Computed values

Formula	Space group	System	Functional	Remark	Result	experiment
magnetite (triiron tetraoxide)	Fd-3m	at p = 10 GPa	GGA-PBEsol	doubtful: the run may have ended in a false, metastable or unconverged electronic or spin state; without LO-TO splitting	ω_max(Γ) 662 1/cm	Fe3O4 (inverse spinel, Fd-3m) at ambient pressure: highest zone-centre phonon = 664.9 cm⁻¹ (A1g Raman mode, Raman spectroscopy)
Sn3ZrSe8	R-3m	-	HSE06+D3(BJ)	-	atomic volume 25.0 Å3/atom	-
TlPbRbBr6	P312	-	TASK	-	calculated minimum direct band gap 2.143 eV	-
Al5CuCo2	Pm	-	r²SCAN	-	mass density 5.077 g/cc; mean nearest-neighbour (NN) spacing 2.451 Å; lattice constant a 4.342 Å; lattice constant b 2.805 Å; c lattice constant 8.718 Å; interaxial angle β in the conventional cell 103.0 degrees	-
SrSiF6	R-3	-	r2SCAN+D3(BJ)-ATM	-	calculated E_gap 8.61 eV	-
ZrGe2O6	P-31m	-	GGA-PBEsol	-	directionally averaged long-wavelength refractive index 2.171; extraordinary minus ordinary refractive index 0.010	-
AlLiCs2Cl6	Fm-3m	-	rSCAN	doubtful: it includes the strain energy of another functional's geometry	E_f -2.07 eV atom⁻¹	-
RhNb3	Pm-3n	-	r²SCAN	-	lattice constant a 5.145 Å; mass density 9.304 g/cc; mean nearest-neighbour (NN) spacing 2.649 Å	a = 5.115 Å (A15, quenched from 1000 C, X-ray diffraction)
BAl3N2P2	P3m1	-	HSE	-	average DOS within approximately ±0.2 eV of the Fermi level 0.066 states/eV per atom	-
MoY3O6	R-3	-	r²SCAN	doubtful: it includes the strain energy of another functional's geometry	E_f -3.39 eV atom⁻¹	-
K2ThBr6	P-31m	+1% uniaxial strain along [11-20]	r2SCAN+D3(BJ)	-	atomic volume 40.0 Å3/atom	-
CoZr2	I4/mcm	-	r²SCAN	-	atomic volume 18.4 Å3/atom	volume = 18.62 Å³/atom (diffraction)
CaMnSn	P4/nmm	-	r2SCAN+rVV10	-	largest local magnetic moment (spin contribution) 4.066 μB	-
Ga4Ge4TeS3	Pm	-	rVV10	-	atomic volume 25.0 Å3/atom	-
CuScGe	P-62m	-	HISS	-	average DOS within approximately ±0.2 eV of the Fermi level 0.097 states/eV per atom	-
NiRu	P4/nmm	-	r²SCAN	-	phonon-limited in-plane resistivity ρab at 300 K 9.927 μΩ cm; c-axis ρe-ph at 300 K 13.42 μΩ cm; electron-phonon interaction constant lambda 0.456; 300 K electron mean free path 4.775 nm	-
Cd5STe4	I-4	sheared by +1.12% between the [001] and [110] axes	GGA-PBEsol	-	lowest ω_opt(Γ) (< 0 if imaginary) 40.56 1/cm	-
SnZrO4	I41md	-	LDA	-	ΔH_mix relative to SnO2 (P42/mnm) and ZrO2 (P42/mnm) 40.41 meV/atom	-
PdNO2Cl6	Cmmm	at p = 1.5 GPa	HSE06+D3(BJ)	-	atomic volume 20.1 Å3/atom	-
ZnRhTi2	Fm-3m	-	optPBE-vdW	-	atomic volume 15.4 Å3/atom	-
Fe5Ni3	R32	-	PET-OMat-S (machine-learned potential)	-	atomic volume 11.6 Å3/atom	-
Mn3Pb	P4mm	-	HSE	-	C33 106.2 GPa; C44 35.79 GPa; highest Gamma-point phonon wavenumber of the calculated cell 179.2 1/cm; largest local magnetic moment (spin contribution) 4.506 μB; Poisson's ratio (Voigt–Reuss–Hill average) 0.239; vL (polycrystal) 3.654 km s⁻¹	-
ZnCdCs2P2	P-6m2	-	GGA-PBEsol	-	electron effective mass 0.08 mₑ	-
Ca2SeTe	P4/mmm	-	r²SCAN	-	lowest ω_opt(Γ) (< 0 if imaginary) 69.17 1/cm; mean κ_lat (T = 300 K) 6.409 W/m-K; κL perpendicular to c at 300 K 6.715 W/m-K; c-axis κ_lat at 300 K 5.795 W/m-K; mean phonon thermal conductivity κph at 300 K, excluding phonon-isotope scattering 6.639 W/m-K	-
MgB2O4	C2/c	-	r²SCAN	doubtful	directionally averaged hole effective mass (harmonic mean) 3.546 mₑ	-
CdZnCa2Ba2S6	Amm2	-	GGA-PBEsol	-	electron effective mass 0.47 mₑ	-
Al3B2P5	R3m	-	r2SCAN+rVV10	-	directionally averaged hole effective mass (harmonic mean) 0.348 mₑ	-
Ni3Ba2S5	Cmmm	-	r²SCAN	-	lowest ω_opt(Γ) (< 0 if imaginary) -59.32 1/cm	-
AlBP2	P3m1	under uniaxial strain of +1.5% in the [1-100] direction, other dimensions fixed	PBE0-1/3	-	calculated E_gap 2.35 eV	-
NbRuCu	P63/mmc	-	HSE	-	calculated E_gap 0.00 eV	-
Fe2Pb2MgS5	R3m	-	PET-OMat-S (machine-learned potential)	-	C44 40.48 GPa; Poisson's ratio (Voigt–Reuss–Hill average) 0.299; vL (polycrystal) 4.109 km s⁻¹; transverse sound velocity vt of the polycrystalline aggregate 2.201 km s⁻¹; Debye temperature from elastic constants 269.5 K	-
VRhZn	P4/nmm	-2% biaxial strain in the (001) plane	HSE	doubtful: the average over energy may be far from the value at the Fermi level itself, and can even change the other way	average DOS within approximately ±0.2 eV of the Fermi level 0.309 states/eV per atom	-